Computed values

| compound | space group | system | functional | remark | result | experiment |
|---|---|---|---|---|---|---|
| Sc₃Sn | Pm3̄m, cubic | - | DFT-r2SCAN | - | electronic DOS in a window of about ±0.2 eV centered on the Fermi energy 2.036 states/eV per atom; ⟨vF⟩ 1.929 10⁵ m/s | - |
| Ta₂CrCu | P4/mmm, tetragonal | - | DFT-r2SCAN | - | electronic DOS in a window of about ±0.2 eV centered on the Fermi energy 0.873 states/eV per atom; ⟨vF⟩ 2.978 10⁵ m/s; Voigt–Reuss–Hill shear modulus 51.13 GPa; Hill-averaged Young's modulus 142.0 GPa; elastic stiffness c11 312.1 GPa; elastic stiffness c12 179.6 GPa | - |
| NiAg₈ | I4/mmm, tetragonal | strained +6.75% in shear between [001] and [100] | WC | - | electronic DOS in a window of about ±0.2 eV centered on the Fermi energy 0.349 states/eV per atom | - |
| ZrHfSi | I4/mmm | on the lattice of ZrTiSi | WC | - | electronic DOS in a window of about ±0.2 eV centered on the Fermi energy 0.488 states/eV per atom | - |
| VCr₂Mn₃ | P4/mmm, tetragonal | - | DFT-PBEsol | - | electronic DOS in a window of about ±0.2 eV centered on the Fermi energy 1.339 states/eV per atom | - |
| Mn₂Fe₃Pt₂Ni₃ | P4/mmm, tetragonal | - | DFT-PBEsol | not the ground state | electronic DOS in a window of about ±0.2 eV centered on the Fermi energy 0.866 states/eV per atom; spin polarization around the Fermi energy -35.76 %; largest single-site spin moment (m_max) 3.331 μ_B | - |
| Hf4CdGaN2 | P-6m2 | - | DFT (LDA) | - | electronic DOS in a window of about ±0.2 eV centered on the Fermi energy 0.327 states/eV per atom | - |
| Ag2B | P63/mmc | - | SCAN | - | electronic DOS in a window of about ±0.2 eV centered on the Fermi energy 0.342 states/eV per atom | - |
| ordered Ge₁.₅Si₀.₅C | Cm, monoclinic | 2.5 GPa | r2SCAN-L | - | electronic DOS in a window of about ±0.2 eV centered on the Fermi energy 0.060 states/eV per atom | - |
| MnPt₇Si₂ | I4/mmm, tetragonal | uniaxial strain ∥ [001]: -3% | WC | - | electronic DOS in a window of about ±0.2 eV centered on the Fermi energy 0.420 states/eV per atom; spin polarization around the Fermi energy 7.80 %; largest single-site spin moment (m_max) 3.909 μ_B | - |
| ordered GeS₀.₂₅Se₀.₅Te₀.₂₅ | I4̄2m, tetragonal | - | DFT-r2SCAN | - | electronic DOS in a window of about ±0.2 eV centered on the Fermi energy 0.406 states/eV per atom | - |
| Ti₆In₂O | P3̄m1, trigonal | input structure in space group P3̄m1 | optB88-vdW | - | electronic DOS in a window of about ±0.2 eV centered on the Fermi energy 1.110 states/eV per atom | - |
| Rh₂Pt₅ | C2/m, monoclinic | +2% axial strain along [100] at fixed cross-section | DFT-r2SCAN | - | electronic DOS in a window of about ±0.2 eV centered on the Fermi energy 1.836 states/eV per atom; E(ε) − E(0) 6.479 meV atom⁻¹; axial stress under uniaxial loading (tensile positive) 6.764 GPa | - |
| Zn8In | I4/mmm | - | DFT (LDA) | doubtful | electronic DOS in a window of about ±0.2 eV centered on the Fermi energy 0.298 states/eV per atom | - |
| Ca₂SnPbAsP | P4mm, tetragonal | under biaxial strain of +1% in the (001) plane | DFT-PBEsol | - | electronic DOS in a window of about ±0.2 eV centered on the Fermi energy 0.236 states/eV per atom; E(ε) − E(0) 1.850 meV atom⁻¹; average in-plane stress (tensile positive) 1.154 GPa | - |
| BaSc₂FeO₆ | R3̄, rhombohedral | - | DFT (LDA) | - | electronic DOS in a window of about ±0.2 eV centered on the Fermi energy 0.568 states/eV per atom; spin polarization around the Fermi energy -100 %; largest single-site spin moment (m_max) 1.593 μ_B | - |
| Ti3Nb2Cr2 | C2/m | - | DFT-r2SCAN | - | electronic DOS in a window of about ±0.2 eV centered on the Fermi energy 1.283 states/eV per atom | - |
| Co4PdNi | P-6m2 | - | DFT-r2SCAN | - | electronic DOS in a window of about ±0.2 eV centered on the Fermi energy 0.593 states/eV per atom; spin polarization around the Fermi energy -54.57 %; Voigt–Reuss–Hill shear modulus 99.76 GPa; Hill-averaged Young's modulus 258.7 GPa; elastic stiffness c11 363.9 GPa; elastic stiffness c12 155.4 GPa | - |
| β-WB | Cmcm | +2.4% biaxial strain in the (001) plane | DFT-PBEsol | - | electronic DOS in a window of about ±0.2 eV centered on the Fermi energy 0.441 states/eV per atom; ⟨vF⟩ 6.410 10⁵ m/s; E(ε) − E(0) 20.24 meV atom⁻¹; average in-plane stress (tensile positive) 12.73 GPa | - |
| Rh₈Au | I4/mmm, tetragonal | - | DFT (LDA) | - | electronic DOS in a window of about ±0.2 eV centered on the Fermi energy 1.610 states/eV per atom | - |
| LaNiGe | P63/mmc | - | DFT-r2SCAN | - | electronic DOS in a window of about ±0.2 eV centered on the Fermi energy 1.010 states/eV per atom | - |
| Co₂Ni₃ | Immm, orthorhombic | cell parameters taken from Rh₂Ni₃ | DFT-PBEsol | - | electronic DOS in a window of about ±0.2 eV centered on the Fermi energy 1.353 states/eV per atom; spin polarization around the Fermi energy -75.62 % | - |
| HfZrSnTe₆ | P3m1, trigonal | - | r2SCAN+rVV10 | - | electronic DOS in a window of about ±0.2 eV centered on the Fermi energy 0.214 states/eV per atom | - |
| Co₄PtNi₃ | C2/m, monoclinic | - | DFT (LDA) | - | electronic DOS in a window of about ±0.2 eV centered on the Fermi energy 1.214 states/eV per atom; spin polarization around the Fermi energy -67.85 %; largest single-site spin moment (m_max) 1.667 μ_B | - |
| YPdGa | P-62m | - | WC | doubtful | electronic DOS in a window of about ±0.2 eV centered on the Fermi energy 0.672 states/eV per atom | - |
| B1 ZnSe | - | - | rMS-RPBEl | - | electronic DOS in a window of about ±0.2 eV centered on the Fermi energy 0.316 states/eV per atom; ⟨vF⟩ 4.658 10⁵ m/s | - |
| Ca2CrO4 | I4/mmm | - | DFT-PBEsol | - | electronic DOS in a window of about ±0.2 eV centered on the Fermi energy 0.324 states/eV per atom; spin polarization around the Fermi energy 85.36 %; largest single-site spin moment (m_max) 1.617 μ_B | - |
| TiSnS₂Se₂ | Cm, monoclinic | uniaxial strain ∥ [010]: -2.4% | TM | - | electronic DOS in a window of about ±0.2 eV centered on the Fermi energy 0.189 states/eV per atom | - |
| Co₂Ni₂Cu₃ | Imm2, orthorhombic | 8 GPa | HISS | - | electronic DOS in a window of about ±0.2 eV centered on the Fermi energy 0.281 states/eV per atom; spin polarization around the Fermi energy -28.02 %; largest single-site spin moment (m_max) 2.238 μ_B | - |
| Ni₃Co | P6₃/mmc, hexagonal | under biaxial strain of +2.4% in the (0001) plane | DFT-PBEsol | - | electronic DOS in a window of about ±0.2 eV centered on the Fermi energy 1.608 states/eV per atom; spin polarization around the Fermi energy -80.20 %; largest single-site spin moment (m_max) 1.761 μ_B; E(ε) − E(0) 15.47 meV atom⁻¹; average in-plane stress (tensile positive) 9.084 GPa | unstrained Ni3Co (alloy, Fm-3m): ordered moment 1.9 μB (for Co, neutron diffuse scattering) |
| A15 W | - | uniaxial strain ∥ [111]: +1% | OFR2 | doubtful: the average over energy may be far from the value at the Fermi level itself, and can even change the other way | electronic DOS in a window of about ±0.2 eV centered on the Fermi energy 0.353 states/eV per atom | - |
| CoPtAs | F4̄3m, cubic | cell parameters taken from CoNiAs | rSCAN | - | electronic DOS in a window of about ±0.2 eV centered on the Fermi energy 0.474 states/eV per atom; ⟨vF⟩ 4.725 10⁵ m/s; spin polarization around the Fermi energy 55.04 %; largest single-site spin moment (m_max) 0.435 μ_B | - |